Task: estimate the HSE06 result for the (11-20) face of rhombohedral Ga3Al2N2As3 (R3m) (d_slab = 5.5 Å).
Answer: calculated E_g 1.20 eV

Q: What does HSE06 give for the (110) face of monoclinic BaScCuTe3 (P2_1/m) (d_slab = 7.6 Å)?
A: The calculated E_g is 1.77 eV.

Q: What does vdW-DF3-opt2 give for tetragonal Sr4Mg3Al (P4/mmm)?
A: The calculated E_g is 0.00 eV.

Q: What does SCAN+rVV10 give for monoclinic Cs6P2Se5S (Cm)?
A: The calculated E_g is 2.37 eV.

Q: What does HSE06 give for tetragonal MnPt5As (P4/mmm)?
A: The calculated E_g is 0.00 eV.

Task: estimate the sX-LDA result for the (11-20) surface of Sr2Au2PAs (P-6m2) (11.0 Å film).
Answer: calculated E_g 0.23 eV

Task: estimate the r2SCAN result for tetragonal MnRu2Al5 (I4/mmm).
Answer: calculated E_g 0.00 eV

Q: What does r2SCAN give for the (10-10) face of trigonal potassium bismuth sulfide (P-3m1) (d_slab = 10.5 Å)?
A: The calculated E_g is 1.86 eV.
As measured, bulk KBiS2 (R-3m) has a band gap of 1.55 eV (powder, diffuse reflectance).

Task: estimate the HSE06 result for the (101) surface of WMo4Si3 (I4/mcm) (6.6 Å film).
Answer: calculated E_g 0.00 eV

Task: estimate the HSE12s result for the (100) face of orthorhombic Ti2VO6 (Pnnm) (d_slab = 7.0 Å).
Answer: calculated E_g 3.20 eV

Q: What does HSE06 give for Cd3HgSe2S2 (Amm2)?
A: The calculated E_g is 1.20 eV.

Q: What does HISS give for the (11-20) face of trigonal Hf4Sb2AsP (P-3m1) (d_slab = 7.6 Å)?
A: The calculated E_g is 0.00 eV.